formula & space group & case & measured & method & bulk modulus [GPa] \\
\hline
CaAl2Si2-type BaMg2As2 & P-3m1 & - & - & GGA-PBEsol & 49 \\
rock-salt SrS & Fm-3m & - & bulk modulus 58 GPa (powder) & GGA-PBEsol & 53 \\
ZnO & F-43m & -1.5% uniaxial strain along [111] & unstrained ZnO (wurtzite, P63mc): bulk modulus 142.6 GPa & GGA-PBEsol & 150 \\
B2 RuGa & Pm3̄m, no. 221 & - & - & GGA-PBEsol & 228 \\
ZrSiC2 & P3m1 & - & - & GGA-PBEsol & 165 \\
Y3PbC & Pm-3m & - & - & GGA-PBEsol & 85 \\
YMg2B6 & R-3m & - & - & GGA-PBEsol & 158 \\
zinc-blende ZnSe & F-43m & - & bulk modulus 62.4 GPa (zincblende) & GGA-PBEsol & 66 \\
LiMgAs (lithium magnesium arsenide) & F4̄3m, no. 216 & - & - & GGA-PBEsol & 49 \\
ordered Ta₀.₅Nb₀.₅C & P4/mmm, no. 123 & - & - & GGA-PBE & 314 \\
beryllium tungstate & F4̄3m, no. 216 & - & - & PET-OMat-S (machine-learned potential) & 82 \\
perovskite barium tin oxide & - & - & bulk modulus 146 GPa (cubic, ceramic) & GGA-PBEsol & 152 \\
WMo₂Ru intermetallic & Fm3̄m, no. 225 & - & - & GGA-PBE & 271 \\
antifluorite Rb2Se & Fm-3m & - & - & GGA-PBEsol & 15 \\
face-centered cubic gold & - & 3 GPa & Au (Fm-3m) at ambient pressure: bulk modulus 172 GPa & GGA-PBEsol & 192 \\
pyrite-type osmium diselenide & - & - & - & GGA-PBEsol & 182 \\